Computed values

Ta2Si (space group I4/mcm), Hf substituting for Ta, 1 in 16 by PET-OMAD-S (machine-learned potential) => substitution energy -0.23 eV
hexagonal scandium indium telluride (Sc10In3Te3) (space group P-62m), neutral Sc monovacancy (VSc) (next to 3 In, 2 Sc and 3 Te), 32-atom cell, from the pure elements by MACE-MPA-0 (machine-learned potential) => formation energy 1.15 eV
rhombohedral strontium plutonium oxide (SrPuO4) (space group R-3m), N on the O site (NO) (4-fold site), 1 in 16 by PBEsol => lattice constant a 3.895 Å, lattice constant c 18.15 Å, mean distance from the doped site to its nearest neighbour 1.803 Å, change in volume per atom 0.024 %
hexagonal Mn2Co2SiGe(11-20) surface (space group P-6m2), 7.9 Å film by vdW-DF2 (remark: doubtful: it includes the strain energy of another functional's geometry) => surface energy 1.11 J/m²
orthorhombic Cu4Cd2HfSnS8 (space group Amm2) by TPSS (remark: doubtful: it includes the strain energy of another functional's geometry) => formation energy -0.52 eV per atom
hexagonal strontium rhodium antimonide (Sr6RhSb2) (space group P-62m) by PBEsol => formation energy -0.62 eV per atom
trigonal intermetallic Y3Rh2AgIn3 (space group P31m), neutral In monovacancy (VIn), 27-atom cell, from the pure elements by N12 (remark: doubtful: it includes the strain energy of another functional's geometry) => formation energy 1.35 eV
orthorhombic strontium vanadium oxide (SrV3O7) (space group Pmmn), Nb on the vanadium site (Nb_V) (9-fold site), 1 in 12 by PBEsol (remark: doubtful: the cell's symmetry or starting geometry may have kept it from a lower structure) => substitution energy 0.14 eV
strontium aluminum telluride (SrAl2Te4), thin film exposing the (100) face, about 12 Å thick (on the ordered crystal's own axes), with Se for the outermost Te by PBEsol => mean distance to the nearest neighbour 2.659 Å, height between the outermost atoms 10.70 Å, distance from a replaced site to the nearest atom of the rest of the film 2.406 Å
tetragonal intermetallic Mn2Ga3 (space group P4/m), Sn on the Ga site (SnGa) (next to 8 Ga and 4 Mn), 1 in 18 by r2SCAN+rVV10 => substitution energy 1.21 eV
trigonal Hf4CN3(10-10) surface (space group P-3m1), 10.9 Å film by vdW-DF2 (remark: doubtful: it includes the strain energy of another functional's geometry) => surface energy 1.92 J/m²
tetragonal lanthanum manganese aluminum carbide (LaMn2Al2C) (space group P4/mmm) by SCAN+rVV10 (remark: doubtful: the result may owe much to the strain of another method's geometry) => density of states within about 0.4 eV of the Fermi level 0.558 states/eV per atom, spin polarisation near the Fermi level 21.96 %, largest spin moment on one atom 2.643 μB
rhombohedral SnGe3PbC5 (space group R3m) by HSE06 => calculated band gap 0.00 eV
Hf3ZrS4Te4 (space group Pm), sheet, 1 layer by mBEEF (remark: doubtful: it includes the strain energy of another functional's geometry) => formation energy -1.29 eV per atom
MgIn2AlSn2 (space group Ibam) by HSE06 (remark: doubtful: it includes the strain energy of another functional's geometry) => formation energy 0.02 eV per atom
orthorhombic gallium telluride (Ga2Te5) (space group Cmc2_1) by SCAN (remark: doubtful: it includes the strain energy of another functional's geometry) => formation energy -0.25 eV per atom
trigonal V10Si6C (space group P-31m) by optB88-vdW => density of states within about 0.4 eV of the Fermi level 0.717 states/eV per atom
tetragonal intermetallic LaPt2Zn2 (space group P4/mmm), neutral Pt monovacancy (VPt), 30-atom cell by PBEsol => density of states within about 0.4 eV of the Fermi level 0.499 states/eV per atom
tetragonal lanthanum vanadium oxide (LaVO4) (space group I4_1/a), (001)-oriented surface, 5.9 Å film by HSE06 => calculated band gap 5.00 eV; vs lab value: LaVO4 (P21/c): optical gap = 3.4 eV (roughly, from a Tauc plot that assumes an indirect gap, at room temperature, by diffuse reflectance, on a polycrystal)
monoclinic Ga2AlB2As5(010) surface (space group Cm), 7.4 Å film by HSE06 => surface energy 0.71 J/m²
Ir2CuAl4 (space group R-3m), (0001) surface, 13.3 Å film by HSE06 => calculated band gap 0.00 eV
calcium manganese chloride (CaMnCl4), free-standing 2D crystal by r²SCAN => electron affinity 3.65 eV
monoclinic La4BiAsSe2 (space group P2/m), neutral native Bi interstitial (Bi_i), 32-atom cell by PBEsol => density of states within about 0.4 eV of the Fermi level 0.487 states/eV per atom
TiWB2 (space group Pmc21) by r2SCAN+SOC => formation energy -0.81 eV per atom